1. SnSi5Ge6 (space group Cm), -0.5% uniaxial strain along [010]: DFT (PBEsol) energy relative to the unstrained cell 0.244 meV/atom, uniaxial stress, positive in tension -0.661 GPa
2. CoNi2Sn6 (space group I4/mmm), -2.4% biaxial strain in the (001) plane, other dimensions held: DFT (PBEsol) density of states within about 0.2 eV of the Fermi level 0.360 states/eV per atom, mean in-plane stress, positive in tension -6.370 GPa
3. rock-salt InN (space group Fm-3m, cubic): WC (remark: doubtful: the gap is so narrow that the bands may be crossed or inverted) computed smallest direct gap 0.895 eV [experiment: InN (P63mc): band gap = 0.7 eV (photoluminescence)]
4. tetragonal In₂AsSb (space group P-4m2, tetragonal): vdW-DF-cx formation energy -0.1 eV/atom
5. trigonal Cu₂GaAlO₄ (space group P-3m1, trigonal): WC (remark: doubtful) hole mass (harmonic mean over directions) 4.112 m_e
6. orthorhombic ScTaO₄ (space group Cmmm, orthorhombic): r2SCAN meta-GGA hole mass (harmonic mean over directions) 2.077 m_e
7. rhombohedral Ge₂Si₃ (space group R3m, rhombohedral), +3.6% shear strain between [11-20] and [0001]: DFT (PBE) mean distance to the nearest neighbour 2.394 Å, shortest distance from Ge to its first shell of neighbours 2.404 Å, longest distance from Ge to its first shell of neighbours 2.429 Å
8. tetragonal Au₂Mg (space group I4/mmm, tetragonal): DFT (PBEsol) volume 17 Å³/atom
9. MoNi2Cu (space group P-6m2): r2SCAN meta-GGA (remark: doubtful: it includes the strain energy of another functional's geometry) formation energy 0.2 eV/atom
10. monoclinic SiCO₄ (space group P2, monoclinic), -3.6% biaxial strain in the (010) plane, other dimensions held: DFT (PBEsol) computed band gap 6.9 eV
11. tetragonal Al₂AsSb (space group P4/mmm, tetragonal), at 2 GPa: r2SCAN meta-GGA density of states within about 0.2 eV of the Fermi level 0.484 states/eV per atom
12. tetragonal V₂Se₅ (space group I4/mmm, tetragonal), at 2 GPa: DFT (PBEsol) volume 32 Å³/atom